Calculated properties

## NiSi<sub>2</sub> (space group P-3m1, trigonal)
DFT-PBE results
cell volume per atom: 12.8 Å³/atom
experiment: NiSi2 (Fm-3m): volume 13.17 Å³/atom (diffraction)

## Al<sub>8</sub>CaBa (space group Cmmm, orthorhombic)
MACE-MPA-0 (machine-learned potential) results
cell volume per atom: 22.4 Å³/atom

## ZrCaO<sub>3</sub> (space group I4/mcm, tetragonal)
DFT (LDA) results
cell volume per atom: 12.7 Å³/atom
experiment: ZrCaO3 (Pm-3m): volume 12.99 Å³/atom (diffraction)

## ZnMgSi<sub>2</sub>O<sub>6</sub> (space group R3, rhombohedral)
rigid-ion Morse (force field) results
cell volume per atom: 9.2 Å³/atom